DFT results

- LiNbO3-type ZnGeO₃ (R3c, #161), +2% [11-20] uniaxial strain: PET-OMAD-S (machine-learned potential) mean atomic volume 9.6 A^3/atom
- tetragonal NbPd₆Ga (P4/mmm, #123): BEEF-vdW mean atomic volume 15.7 A^3/atom
- orthorhombic AcBr₂I (Cmcm, #63): OFR2 mean atomic volume 33.1 A^3/atom
- Hf4Nb3 (I4/mmm): PET-OMat-S (machine-learned potential) mean atomic volume 20.5 A^3/atom
- trigonal BeZn₂Se₂Te (P3m1, #156): PET-OMat-S (machine-learned potential) mean atomic volume 23.3 A^3/atom
- LaSeCl (Pnma): PET-MAD-S 1.6+D3(BJ) (machine-learned potential) mean atomic volume 24.9 A^3/atom
- trigonal GaAl₂P₂As (P3m1, #156): PET-OMat-S (machine-learned potential) mean atomic volume 21.8 A^3/atom
- TaRu3AlZn (I4/mmm): MACE-MPA-0 (machine-learned potential) mean atomic volume 14.6 A^3/atom
- rhombohedral Cd₂Zn₄S₅Se (R3m, #160): r²SCAN+D3(BJ) mean atomic volume 21.6 A^3/atom
- NaTi2BiO6 (R3): r²SCAN+D3(BJ)-ATM mean atomic volume 11.6 A^3/atom
- rhombohedral BaTiO₃ (R-3, #148): GGA-PBEsol mean atomic volume 14.0 A^3/atom [expt.: BaTiO3 (R3m): volume = 12.83 Å³/atom (diffraction)]
- tetragonal Mo₂WAl (P4/mmm, #123): GGA-PBEsol mean atomic volume 15.2 A^3/atom
- orthorhombic BaMg₂O₃ (Immm, #71): GGA-PBEsol mean atomic volume 13.1 A^3/atom
- tetragonal CaAg₂Zn₂ (I4/mmm, #139): DFT-LDA mean atomic volume 18.7 A^3/atom
- rhombohedral Hf₂GaN (R3m, #160), pressure: 5 GPa: HSE mean atomic volume 15.1 A^3/atom
- trigonal SnGe₈Si₃ (P3m1, #156): HSEsol mean atomic volume 22.5 A^3/atom
- PtSe (R3m): r²SCAN mean atomic volume 19.2 A^3/atom
- La4AlGa3 (Cm), -1% biaxial strain in the (001) plane: r²SCAN mean atomic volume 28.2 A^3/atom
- tetragonal Sc₄HfZrCo₆ (I4/mmm, #139): GGA-PBEsol mean atomic volume 14.9 A^3/atom
- tetragonal BaAgO₂ (P4/mmm, #123): B1WC mean atomic volume 16.1 A^3/atom
- tetragonal Ag₂ZnF₄ (I-4, #82): r²SCAN+SOC mean atomic volume 20.4 A^3/atom
- monoclinic SbNO (Cc, #9): r²SCAN mean atomic volume 20.2 A^3/atom
- PtCu (P4/nmm): MS0 mean atomic volume 13.0 A^3/atom
- rhombohedral MgCd₂ZnTe₄ (R3m, #160): HSE mean atomic volume 33.3 A^3/atom
- Hf2Si3C5 (I-4m2): DFT-LDA mean atomic volume 12.1 A^3/atom
- triclinic ZnLuGaSe₂STe (P1, #1): GGA-PBEsol mean atomic volume 26.1 A^3/atom
- monoclinic Ta₂O₅ (C2/m, #12), pressure: 3 GPa: PET-OMAD-S (machine-learned potential) mean atomic volume 13.2 A^3/atom [expt.: Ta2O5 (Pmmm) at ambient pressure: volume = 12.73 Å³/atom (diffraction)]
- CoCuPt8 (Cmmm): r²SCAN mean atomic volume 14.6 A^3/atom
- monoclinic YScGe₂ (Pm, #6): r²SCAN mean atomic volume 21.0 A^3/atom
- cubic Sc₆Sn₂C (Fm-3m, #225): HSE mean atomic volume 20.6 A^3/atom
- CaYPt4Zn2 (P-6m2): PET-OMat-S (machine-learned potential) mean atomic volume 19.3 A^3/atom
- Ge7Si (Cm): GGA-PBEsol mean atomic volume 22.4 A^3/atom